Computed values

Calculations on tetragonal Ti3NiLa2O10 (I-4m2, No. 119) with GGA-PBEsol yield a unit cell dimension a of 3.786 Å, a lattice constant c of 25.81 Å, a ρ of 5.745 g/cc and an avg. NN distance r_NN of 1.972 Å.
With MACE-MPA-0 (machine-learned potential), we obtain for epsilon-Cu3Sn (Pmmn) an enthalpy of formation of 0.00 eV/atom. In experiments on it, the formation enthalpy is -32.8 kJ/mol (orthorhombic Cu3Ti type).
With PET-MAD-S 1.6 (machine-learned potential), we obtain for orthorhombic Al3Cu2Ir (Fmm2, No. 42) (under 1.5 GPa) a volume of 13.6 Å³ per atom.
Calculations on tetragonal ordered Hf0.5Zr0.5S2 (P-4m2, No. 115) with r²SCAN yield a frequency of the lowest Γ-point optical mode (negative values denote imaginary frequencies) of -77.74 cm⁻¹.
With PET-MAD-S 1.6 (machine-learned potential), we obtain for hexagonal yttrium(III) nitride (P63/mmc, No. 194) (NiAs-type starting geometry) a volume of 15.0 Å³ per atom. In the lab, YN (Fm-3m) shows a volume of 14.50 Å³/atom (diffraction).
With HSEsol, we obtain for tetragonal ordered Sc0.5Al0.5N (P4/mmm, No. 123) a calculated E_g^dir of 1.734 eV.
Calculations on CuAu-ordered Ga2AsSb (P-4m2) (-1.2% biaxial strain in the (001) plane) with r²SCAN yield a strain-induced change in total energy of 2.504 meV per atom and a mean in-plane stress (negative in compression) of -1.321 GPa.
With GGA-PBE, we obtain for monoclinic CrCsP2Se7 (C2, No. 5) (ε_[100] = +1%, uniaxial) a maximum first-shell bond length around phosphorus of 2.334 Å and a ⟨ε_⊥⟩ of -0.298 %.
With rVV10, we obtain for a nanosheet of lead monoselenide (uniaxial strain of -0.5% in the sheet plane, transverse to the shortest primitive vector) (remark: doubtful) a hole effective mass (harmonic mean over directions) of 0.133 m_e.
With LAK, we obtain for B3 hafnium(III) nitride ((001)-plane biaxial strain: +2.4%) a volume of 15.3 Å³ per atom. In the lab, unstrained HfN (Fm-3m) shows a volume of 11.53 Å³/atom (diffraction).
With LDA, we obtain for ScAlO3 (R3) (-1.5% biaxial strain in the (0001) plane, other dimensions held) a calculated E_g^dir of 4.458 eV.
Calculations on InGa3AlSb5 (R3m) (-2% biaxial strain in the (0001) plane) with PET-OMAD-S+D3(BJ) (machine-learned potential) yield a volume of 28.0 Å³ per atom.
With r²SCAN, we obtain for trigonal ReVS4 (P-3m1, No. 164) a total magnetic moment per atom of 0.17 μB per atom.
With LDA, we obtain for La2Ag4ZnGa (R-3m) a volume of 20.6 Å³ per atom.
Calculations on Li2AgHF2 (P-3m1) with GGA-PBEsol (remark: without LO-TO splitting) yield a maximum zone-center phonon frequency (no LO-TO splitting) of 973 cm⁻¹.
With r²SCAN+rVV10, we obtain for SnHgSe2 (P-6m2) a calculated electronic band gap of 0.00 eV.
Calculations on rhombohedral ordered Ga0.5Al0.5Sb (R3m, No. 160) ((0001)-plane biaxial strain: -1%) with WC yield a calculated E_g^dir of 0.333 eV.
With revTPSS, we obtain for trigonal Al2LuLaO6 (P-3m1, No. 164) an enthalpy of formation of -3.17 eV/atom.
With LDA (VWN), we obtain for η-Sn4Au (Ccce, No. 68) (remark: doubtful) a density of states N(E) averaged over approximately E_F ± 0.2 eV of 0.484 states/eV per atom.
Calculations on Mn2AlB2 MAB phase (Cmmm) with GGA-PBEsol yield an enthalpy of formation of -0.51 eV/atom.
With PW91, we obtain for Pt3Cd7 (Im-3m) (remark: doubtful: it includes the strain energy of another functional's geometry) an enthalpy of formation of -0.21 eV/atom.
With HSE06@PBE, we obtain for tetragonal NbTaK2O6 (P4/mmm, No. 123) (ε_biax = +1% in the (110) plane, all other strains zero) a calculated E_g^dir of 3.793 eV.
Calculations on BaYCr2O6 (P-1) with PBE+U yield an enthalpy of formation of -2.84 eV/atom.
Calculations on rhombohedral GaInSSe (R3m, No. 160) (ε_[11-20] = +1.5%, uniaxial) with HSE06@PBE yield a calculated E_g^dir of 1.408 eV.